First-principles data

We ran DFT-PBEsol on AlGa2As3 (space group Imm2) (+1.6% biaxial strain in the (001) plane) and found that its V/N is 23.4 Å³ per atom.
We ran DFT-PBE on Ni4Co2FeMn (space group Pmm2) and found that its V/N is 11.2 Å³ per atom.
When Al7Rh3Co4 (space group P3m1) is calculated with DFT-PBE, the V/N is 13.6 Å³ per atom.
When CdSe (space group Fm-3m) is calculated with DFT-PBE, the V/N is 23.7 Å³ per atom. Experimentally, CdSe (P63mc) has a volume of 28.05 Å³/atom (diffraction).
When In2AlGaAs3Sb (space group Amm2) (Amm2 order with 100% unlike pairs) is calculated with DFT-PBEsol, the V/N is 26.8 Å³ per atom.
When AlB7P8 (space group Imm2) is calculated with PBE+D3(BJ), the V/N is 16.3 Å³ per atom.
We ran DFT-PBEsol on Ca3GeSe4 (space group Pmmm) and found that its V/N is 24.5 Å³ per atom.
We ran vdW-DF on WMoGeSi3 (space group Amm2) and found that its V/N is 14.7 Å³ per atom.
We ran MACE-MPA-0 (machine-learned potential) on Ti3SrBa2O9 (space group P4mm) and found that its V/N is 13.0 Å³ per atom.
When L10 IrV (space group P4/mmm) (+1.5% biaxial strain in the (001) plane) is calculated with DFT-PBE, the V/N is 14.1 Å³ per atom. Measurements on unstrained IrV (P4/mmm) find a volume of 14.00 Å³/atom (diffraction).
When Ta2MnCdO7 (space group Ima2) is calculated with PBE+U, the V/N is 13.0 Å³ per atom.
When cubic GaAs (+2% biaxial strain in the (110) plane) is calculated with DFT-PBE, the V/N is 24.7 Å³ per atom. Experimentally, unstrained GaAs (F-43m) has a volume of 22.59 Å³/atom (diffraction).
When Tl2Ge2Cl3Br3 (space group P-4m2) (at 1.5 GPa) is calculated with PET-OMat-S (machine-learned potential), the V/N is 30.1 Å³ per atom.
We ran DFT-PBE on CuCo (space group P-6m2) and found that its V/N is 11.5 Å³ per atom.
We ran DFT-PBEsol on TiHfLaKO6 (space group F-43m) (at 2 GPa) and found that its V/N is 12.5 Å³ per atom.
When 3C-AlN is calculated with DFT (r2SCAN), the V/N is 10.4 Å³ per atom. Experiment gives AlN (P63mc) a volume of 10.43 Å³/atom (diffraction).
When fluorite-type SiO2 is calculated with PBE+D3(BJ), the V/N is 8.0 Å³ per atom. As measured, SiO2 (P3221) has a volume of 12.57 Å³/atom (diffraction).
We ran PET-MAD-S 1.6 (machine-learned potential) on AlGaNP (space group Pmm2) (+0.5% biaxial strain in the (001) plane) and found that its V/N is 15.2 Å³ per atom.
When BiPSe4 (space group Cm) is calculated with PET-OMat-S (machine-learned potential), the V/N is 35.4 Å³ per atom.
We ran DFT-PBEsol on NbNaO3 (space group Pnma) and found that its V/N is 11.7 Å³ per atom. Experiment gives NbNaO3 (Pbcm) a volume of 11.88 Å³/atom (diffraction).
When PtZrS2Te2 (space group Cm) is calculated with DFT-PBEsol, the V/N is 23.7 Å³ per atom.
When KRb3Ni2O4 (space group Amm2) (+1.2% biaxial strain in the (001) plane) is calculated with DFT-PBE, the V/N is 23.5 Å³ per atom.
We ran GFN1-xTB (tight binding) on SiGe5 (space group I-4m2) (at 1.5 GPa) and found that its V/N is 23.5 Å³ per atom.
We ran DFT-PBEsol on SnInAgMg (space group F-43m) and found that its V/N is 22.1 Å³ per atom.